DFT results

Calculations on a neutral Sn vacancy in Cd2SnO4 [Fd-3m] (28-atom cell) with DFT (LDA) yield a theoretical energy of the lowest unoccupied state relative to the highest occupied state of 0.000 eV.

With DFT-PBE, we obtain for Be₂YNbSi₂ [P3̄m1] a lowest ω_opt(Γ) (< 0 if imaginary) of 165.2 cm-1.

With DFT-PBE, we obtain for Al_Ga[0] (site 1 of 3) in ordered Ga₁.₅Al₀.₅O₃ [Cm] (periodic cell with 30 atoms) an average outward relaxation of the first-neighbor shell around the defect of -0.065 Å and a largest displacement of a host atom of 0.088 Å.

With DFT-PBE, we obtain for the (101̄0) surface plane of hexagonal gallium(III) nitride (13.9 Å slab) an E_vac − E_VBM of 5.68 eV. When GaN (P63mc) is measured, the ionisation energy is 7.5 eV (p-type; sum of electron affinity and band gap).

With revPBE, we obtain for cristobalite-type germanium oxide [P4₁2₁2] an electron effective mass of 0.48 mₑ.

Calculations on N substituting for O (next to 1 Ta and 2 W) in TaWO4 [Cmmm] (6.25% N) with DFT (LDA) (remark: doubtful: the cells may differ in a second way, such as a distortion that only some of them made, so their differences needn't come from the stated change) yield a length of lattice vector a of 6.878 Å, a b of 6.950 Å, a cell length c of 2.827 Å, an average distance from the dopant site to its 3 nearest neighbors of 1.948 Å and a volumetric strain based on volume per atom of 0.828 %.

With DFT-PBEsol, we obtain for Ag_Pd in Na₂PdC₂ [P3̄m1] (1 of 6 replaced) (remark: doubtful) a net μ_spin per cell of 0.261 μB and a largest single-site spin moment (m_max) of 0.003 μB.

Calculations on a neutral O interstitial in RuO2 [P42/mnm] (24-atom cell, Ru-rich) with vdW-DF-cx (remark: doubtful: it includes the strain energy of another functional's geometry) yield a formation energy of 4.22 eV.

With DFT-PBE, we obtain for the (112̄0) surface plane of ordered In₀.₇₅Al₀.₂₅N [P3m1] (6.9 Å slab) an electron affinity of 4.63 eV.

With DFT-PBE, we obtain for the (001) surface plane of TiGe₂O₆ [C2] (17.6 Å slab) an average nearest-neighbor distance of 1.766 Å, a distance between the top and bottom atomic planes of the slab of 14.87 Å and a shortest interatomic distance of 1.752 Å.

Calculations on TiMoN [C2/c] with DFT-PBEsol yield a density of states N(E) averaged over approximately E_F ± 0.4 eV of 0.577 states/eV per atom.

With DFT-PBEsol, we obtain for V_Zr[0] in cubic BZO (periodic cell with 40 atoms) (remark: doubtful: the moment doesn't fit the electron count, so bands are partly filled on this k-mesh) a net μ_spin per cell of 3.334 μB and a largest single-site spin moment (m_max) of 0.391 μB.

With PET-OMAD-S (machine-learned potential), we obtain for Zn substituting for Al in zinc-blende AlP [F-43m] (1 in 16) a substitutional energy of 1.26 eV.

Calculations on the (112̄0) surface plane of ordered Cd₀.₂₅Zn₀.₇₅O [P3m1] (4.9 Å slab) with DFT-r2SCAN yield a theoretical band-gap energy of 1.68 eV. When Cd0.25Zn0.75O (alloy, P63mc) is measured, the band gap is 2.46 eV (film, near-band-edge luminescence).

Calculations on In_Mg (site 1 of 2) in ordered Mg₀.₅Zn₀.₅O [P3m1] (1 of 8 replaced) with PET-MAD-S 1.6 (machine-learned potential) yield a substitutional energy of 3.51 eV.

With DFT-PBE, we obtain for C11b niobium disilicide a density of states N(E) averaged over approximately E_F ± 0.2 eV of 0.314 states/eV per atom and an average v_F of 6.737 10⁵ m/s.

Calculations on a nanosheet of ordered FeS₀.₅Se₀.₅ [P4mm] (layer count 3) with DFT-PBE (remark: doubtful) yield a density of states N(E) averaged over approximately E_F ± 0.2 eV of 0.632 states/eV per atom.

Calculations on a (112̄0) surface slab of AlBN₂ (≈9-Å-thick layer, film plane {110} in the underlying cubic frame) with DFT-PBE yield an electron affinity of 2.57 eV.

Calculations on the (112̄0) surface plane of HgSnNP [P3m1] (7.9 Å slab) with DFT-PBEsol yield a theoretical lowest direct bandgap of 0.860 eV.

With PBE+D3(BJ), we obtain for a nanosheet of ordered SnS₁.₄Se₀.₆ [Cm] (1 layer thick) a theoretical band-gap energy of 1.00 eV. Experimentally, bulk SnS1.4Se0.6 (alloy, P-3m1) has a band gap of 1.8 eV (indirect absorption edge at 5-300 K).

With DFT-PBEsol, we obtain for the (110) surface plane of Mn₂CoNi [P4/mmm] (8.1 Å slab) a net magnetic moment μ of 2.04 μB per atom.

With DFT-PBEsol, we obtain for MgZnCd4O6 [Cm] (remark: doubtful: the gap is so narrow that the bands may be inverted) an electron effective mass of 0.08 mₑ.

Calculations on wurtzite boron nitride with HSE06@PBE yield a theoretical largest energy gap near the Fermi level of 6.598 eV and a theoretical energy of the lowest unoccupied state relative to the highest occupied state of 6.598 eV. When BN (phase not stated) is measured, the band gap is 6.4 eV (300 K, indirect).

With DFT-PBE, we obtain for ordered InP₀.₆As₀.₄ [Imm2] a length of lattice vector a of 4.269 Å, a b of 21.36 Å, a cell length c of 6.030 Å, a mass density of 4.934 g cm⁻³, an average nearest-neighbor distance of 2.593 Å and a shortest interatomic distance of 2.576 Å.

With PET-OMat-S (machine-learned potential), we obtain for ordered In₀.₅Ga₀.₅AlS₃ [Pm] a V/N of 24.3 Å3/atom.

With DFT-PBEsol, we obtain for Ta₂NbN₃ [Cm] a density of states N(E) averaged over approximately E_F ± 0.4 eV of 0.082 states/eV per atom.

With DFT-PBEsol, we obtain for Pb_Ti (site 2 of 2) in CaTi₂S₄ [P2/m] (dopant: Pb, 25%) a length of lattice vector a of 6.195 Å, a b of 3.709 Å, a cell length c of 6.626 Å, an average distance from the dopant site to its 6 nearest neighbors of 2.737 Å and a volumetric strain based on volume per atom of 7.356 %.

With DFT (LDA), we obtain for the (010) surface of CoWP [Pnma] (5.6 Å film) a workfunction of 5.15 eV.

With DFT-PBE, we obtain for Mg2SnSiN4 [I-4] an elastic constant C13 of 122.1 GPa, an elastic constant C33 of 182.9 GPa, an elastic constant C44 of 122.3 GPa, a Voigt-Reuss-Hill Poisson ratio ν_VRH of 0.272, a longitudinal wave speed c_L in a polycrystal of 7.696 km s⁻¹ and a transverse wave speed c_T in a polycrystalline solid of 4.306 km s⁻¹.

With DFT-PBE, we obtain for ordered CuGa₀.₅Al₀.₅O₂ [P6̄m2] an enthalpy of formation of -1.69 eV/atom.

Calculations on the (001) surface plane of FeB-type titanium monosilicide (5.0 Å slab) with DFT-PBE yield a density of states N(E) averaged over approximately E_F ± 0.2 eV of 1.217 states/eV per atom.

With PW91, we obtain for the (010) surface plane of In₂GaSb₃ [Imm2] (6.9 Å slab) an electron affinity of 4.27 eV.